Computed values

According to PBEsol, ordered In0.75Ga0.25Te (space group I-42m) (remark: without LO-TO splitting) has a highest zone-center phonon of 198 cm⁻¹. At the LDA level, face-centered cubic Co shows a density of states at the Fermi level of 1.139 states/eV per atom, a mean Fermi velocity of 3.825 10⁵ m/s, a spin polarisation near the Fermi level of -74.09 %, a shear modulus (Hill average) of 128.0 GPa, a Young's modulus (Hill average) of 330.0 GPa and an elastic constant C11 of 363.5 GPa. In the lab, Co (Fm-3m) shows a Young's modulus of 199.7 GPa (β (fcc), 298 K) and a C11 of 225 GPa (298 K). In the lab, Co (P63/mmc) shows a shear modulus of 76.532 GPa. At the LDA level, In6N3P2As (space group P3m1) shows a volume of 20.1 Å³ per atom. At the revTPSS level, ordered Hf0.75Ti0.25O2 (space group P-43m) shows a volume of 10.7 Å³ per atom. According to PBEsol, Ge4SSe3 (space group Pmm2) (remark: doubtful: it includes the strain energy of another functional's geometry) has a formation energy of -0.22 eV per atom. According to r²SCAN, MoSi2C3 (space group P3m1) (+1.5% biaxial strain in the (0001) plane, other dimensions held) has a density of states within about 0.4 eV of the Fermi level of 0.325 states/eV per atom. According to PBEsol, ilmenite-type SnMnO3 (-0.75% uniaxial strain parallel to [1-100]) has a largest spin moment on one atom of 4.303 μB, an energy relative to the unstrained cell of 0.361 meV/atom and a uniaxial stress, positive in tension of -1.273 GPa. According to r2SCAN+D3(BJ), Rb2AgSbCl6 (space group Fm-3m) (+1.2% biaxial strain in the (111) plane) has a hole mass (harmonic mean over directions) of 0.392 m_e. According to PET-OMat-S (machine-learned potential), Li2F (space group P-3m1) has a lowest optical phonon at the zone centre (negative if imaginary) of 187.3 cm⁻¹. According to revPBE, AlInSc2N4 (space group C2/m) has a computed band gap of 1.64 eV. At the r²SCAN level, Ru2CuAg (space group Pmmm) shows a density of states within about 0.2 eV of the Fermi level of 1.145 states/eV per atom and a mean Fermi velocity of 3.487 10⁵ m/s. According to MACE-MPA-0 (machine-learned potential), CdZnGe4O10 (space group Amm2) has a bulk modulus of 136 GPa. At the vdW-DF-cx level, Mo3TaS8 (space group P-6m2) (under biaxial strain of +1.5% in the (0001) plane) shows a density of states within about 0.4 eV of the Fermi level of 0.176 states/eV per atom, an energy relative to the unstrained cell of 6.808 meV/atom and a mean in-plane stress, positive in tension of 3.933 GPa. At the PBE level, Al2Nb8C3N3 (space group P-3m1) (+1.5% uniaxial strain parallel to [0001]) shows a density of states within about 0.4 eV of the Fermi level of 0.411 states/eV per atom, an energy relative to the unstrained cell of 2.470 meV/atom and a uniaxial stress, positive in tension of 4.142 GPa. At the MACE-MPA-0 (machine-learned potential) level, HfSnSi2O8 (space group Pmmm) (remark: without LO-TO splitting) shows a highest zone-center phonon of 899 cm⁻¹. At the r²SCAN level, WHfN2 (space group P3m1) (remark: without LO-TO splitting) shows a highest zone-center phonon of 679 cm⁻¹. At the r²SCAN level, Ga3AsP2O12 (space group C2) (+0.8% biaxial strain in the (001) plane) shows an energy relative to the unstrained cell of 0.088 meV/atom and a mean in-plane stress, positive in tension of 0.527 GPa. According to vdW-DF-cx, Mn2P2S3Se3 (space group R3) (-0.5% biaxial strain in the (0001) plane) has a magnetic moment of 0.00 μB per atom. According to PBEsol, FeLiPO4 (space group I-4) (collinear AFM, moments changing sign from one (110) plane to the next) has a magnetic moment of 0.00 μB per atom. As measured, FeLiPO4 (orthorhombic olivine, Pnma) has a saturation moment per atom of 0.6286 μB (single crystal, in a saturating field, 5 K, pulsed-field magnetization). At the MACE-MPA-0 (machine-learned potential) level, Nb3Al3C4 (space group P3m1) shows a lowest optical phonon at the zone centre (negative if imaginary) of -86.04 cm⁻¹. According to r2SCAN+D3(BJ)-ATM, TiSe2O6 (space group P2_1/c) (under biaxial strain of -3% in the (100) plane) has an energy relative to the unstrained cell of 6.885 meV/atom and a mean in-plane stress, positive in tension of -2.829 GPa. According to GFN1-xTB (tight binding), SiGe (space group P63/mmc) (-2.4% uniaxial strain along [11-20]) has a volume of 22.9 Å³ per atom. According to MACE-MPA-0 (machine-learned potential), MgGeZn2O4 (space group Cm) has a lowest optical phonon at the zone centre (negative if imaginary) of 74.32 cm⁻¹. According to vdW-DF-cx, CoYSrO4 (space group Cmmm) (ordered Amm2 structure with 67% unlike-atom pairs) (remark: doubtful: it includes the strain energy of another functional's geometry) has an energy relative to the I4mm order of 17.99 meV/atom. According to LDA, Ru5Si3 (space group Pbam) (-1.2% uniaxial strain along [001]) has a density of states within about 0.4 eV of the Fermi level of 0.708 states/eV per atom, an energy relative to the unstrained cell of 1.913 meV/atom and a uniaxial stress, positive in tension of -4.000 GPa. According to MS2, ThRu2Ge2 (space group I4/mmm) has a formation energy of -0.73 eV per atom. According to SevenNet-l3i5 (machine-learned potential), CuTi (space group R-3m) has a lowest optical phonon at the zone centre (negative if imaginary) of 108.9 cm⁻¹. According to PBEsol, MgZn5Se3Te3 (space group P3m1) (+2.25% shear strain between [11-20] and [0001]) has a hole mass (harmonic mean over directions) of 0.241 m_e, an energy relative to the unstrained cell of 0.698 meV/atom and a shear stress of 0.381 GPa. At the PBE level, Ta (space group Im-3m) shows a bulk modulus of 197 GPa. As measured, Ta (Im-3m) has a bulk modulus of 200 GPa. According to PBEsol, ordered Ge1.5Si1.5N4 (space group Pm) (under biaxial strain of -1% in the (001) plane) has a volume of 11.5 Å³ per atom. At the rigid-ion Morse (force field) level, ordered Mg0.5Zn0.5O (space group P3m1) (under biaxial strain of -3% in the (0001) plane) shows a volume of 11.6 Å³ per atom. According to LDA, AuCuSn2 (space group P-3m1) (+0.8% biaxial strain in the (0001) plane) has a volume of 19.9 Å³ per atom.